Task: estimate the HSEsol result for a (11-20)-oriented ordered Ga0.5Al0.5P surface (space group #160) (9.6 Å thick film).
Answer: E_vac − E_CBM 4.5 eV

Task: estimate the PBE result for a neutral P vacancy (site 2 of 2) in B4NP3 (space group Pmm2) (32-atom cell).
Answer: maximum site-projected spin moment 0.090 Bohr magnetons

Q: What does LDA give for SiGe3N4O2 (space group #1)?
A: The heat of formation is -1.2 eV/atom.

Q: What does r2SCAN give for a (1 0 0)-oriented In2O3 surface (space group #12) (17.4 Å thick film)?
A: The E_vac − E_CBM is 5.3 eV.
When In2O3 (Ia-3) is measured, the electron affinity is 4.5 eV.

Task: estimate the HSE06@PBE result for a (1 1 1) slab of cubic diamond (C) (H-passivated thin film, t = 22.6 Å).
Answer: E_vac − E_CBM 0.7 eV

Q: What does PBE give for a (1 0 1)-oriented CuAl2-type Ta2Ni surface (3.8 Å thick film)?
A: The workfunction is 4.2 eV.

Q: What does r2SCAN+rVV10 give for ordered MoS1.5Se0.5 (space group #8)?
A: The theoretical direct gap Eg,dir is 1.551 eV.

Q: What does PBE give for the point defect Va_Na^× in Na2Cu2TeO6 (space group #12) (supercell of 33 atoms)?
A: The net spin magnetic moment per cell is 1 Bohr magnetons and the maximum site-projected spin moment is 0.554 Bohr magnetons.

Task: estimate the PBE result for a (1 0 0)-oriented KLi2PS4 surface (space group #121) (13.0 Å thick film).
Answer: average distance from each atom to its closest neighbor 2.304 Å, film thickness t from the outermost nuclear positions 12.26 Å and minimum interatomic distance 2.033 Å

Task: estimate the PBE+D3(BJ) result for an atomically thin sheet of WSSe (space group #160) (2-layer) (remark: doubtful).
Answer: E_vac − E_CBM 4.7 eV

Task: estimate the HSE06 result for ScBiSb2Te6 (space group #6) (remark: doubtful: it includes the strain energy of another functional's geometry).
Answer: alloy formation enthalpy from the P2/m parent compounds BiSbTe3 and ScSbTe3 -18.91 meV atom⁻¹

Q: What does PBE0 give for ScGaAl2N4 (space group #6) (biaxially strained by +3% in the (010) plane ({11-20} in parent hexagonal indices))?
A: The theoretical widest DOS gap near the Fermi level EF is 4.751 eV and the theoretical E_gap (HOMO-LUMO) is 4.751 eV.

Task: estimate the LDA result for the point defect Sn_Bi in CdGeBi2 (space group #115) (12.5% Sn doping).
Answer: a-axis length 4.276 Å, cell parameter along the c axis 5.760 Å, mean dopant-site bond length (CN = 4) 2.980 Å and relative change in mean atomic volume -1.216 %

Q: What does PBE give for the point defect Va_Y^× in YRuBi (space group #216) (supercell of 24 atoms)?
A: The mean outward relaxation of the nearest neighbours around the defect is -0.079 Å and the displacement d_max of the most displaced host atom is 0.079 Å.

Q: What does PBEsol+D3 give for a neutral O vacancy (next to 1 Ge and 2 Si) in GeSiO4 (space group Cmmm) (under +2% of biaxial strain in the (001) plane ({001} on the underlying tetragonal axes), 24-atom cell)?
A: The theoretical widest DOS gap near the Fermi level EF is 2.929 eV and the theoretical E_gap (HOMO-LUMO) is 2.929 eV.

Q: What does SevenNet-l3i5 (machine-learned potential) give for PtPdTe4 (space group P21/c)?
A: The compression modulus is 81 GPa.

Task: estimate the PBEsol result for Se substituting for Sb (site 2 of 5) in InGa6As2Sb5 (space group R3m) (20% Se).
Answer: DOS within ~0.4 eV of EF 0.134 states/eV per atom

Q: What does PBEsol give for a (1 0 0)-oriented Au3Bi surface (space group #59) (9.3 Å thick film)?
A: The DOS within ~0.2 eV of EF is 0.379 states/eV per atom.

Q: What does PBE give for chalcopyrite BeSiAs2 (space group #122)?
A: The heat of formation is -0.2 eV/atom.

Q: What does PBEsol give for Pb4Ga2NbVO12 (space group #139) (remark: doubtful: the gap is so narrow that the bands may be inverted)?
A: The effective mass of electrons is 0.44 m_e.

Task: estimate the MACE-MPA-0 (machine-learned potential) result for a (0 0 1)-oriented theta-Al2O3 surface (22.0 Å thick film).
Answer: specific surface energy 1.4 J/m^2
Experimentally, Al2O3 (phase not stated) has a mean surface energy of 0.9 J/m².

Task: estimate the PBEsol result for a (0 0 1)-oriented YNbO4 surface (space group #13) (10.6 Å thick film) (remark: doubtful: it includes the strain energy of another functional's geometry).
Answer: specific surface energy 1.1 J/m^2

Task: estimate the PBEsol result for a (1 1 0)-oriented half-Heusler DyNiSb surface (4.4 Å thick film).
Answer: DOS within ~0.2 eV of EF 2.522 states/eV per atom, spin polarization near the Fermi level -82.55 % and maximum site-projected spin moment 4.568 Bohr magnetons

Q: What does LDA give for Y3In3AlGaN8 (space group #8) (remark: doubtful)?
A: The directional harmonic mean hole mass ⟨1/mh*⟩⁻¹ is 0.946 m_e.

Q: What does PBEsol give for InAl2P2As (space group #44) (remark: doubtful)?
A: The one-third of the trace of the high-frequency dielectric tensor is 9.711.

Q: What does PBEsol give for the (11-20) surface of PdTeSe (space group P3m1) (7.8 Å film)?
A: The specific surface energy is 0.8 J/m^2.

Q: What does HSE06 give for the point defect P_Ge in zinc-blende GeC (space group #216) (on 1 of 16 sublattice sites)?
A: The theoretical widest DOS gap near the Fermi level EF is 2.268 eV and the theoretical E_gap (HOMO-LUMO) is 0.000 eV.

Q: What does PBEsol give for SiC3 (space group #115)?
A: The volume per atom is 8 Å^3/atom.

Task: estimate the LDA result for a (0 0 1)-oriented rock-salt ZrN surface (13.7 Å thick film).
Answer: workfunction 2.7 eV
In experiments on ZrN (Fm-3m), the work function is 3.9 eV.

Task: estimate the PBEsol result for CoNi2Sn2S2 (space group #12).
Answer: DOS within ~0.4 eV of EF 0.582 states/eV per atom, spin polarization near the Fermi level -12.78 %, maximum site-projected spin moment 0.586 Bohr magnetons and alloy formation enthalpy from the R-3m parent compounds Ni3Sn2S2 and Co3Sn2S2 15.84 meV atom⁻¹

Task: estimate the PBE result for YAgSi (space group #189).
Answer: theoretical band gap 0.0 eV

Q: What does MACE-MPA-0 (machine-learned potential) give for FeB-type ZrSi?
A: The volume per atom is 18 Å^3/atom.
As measured, it has a volume of 17.41 Å³/atom (diffraction).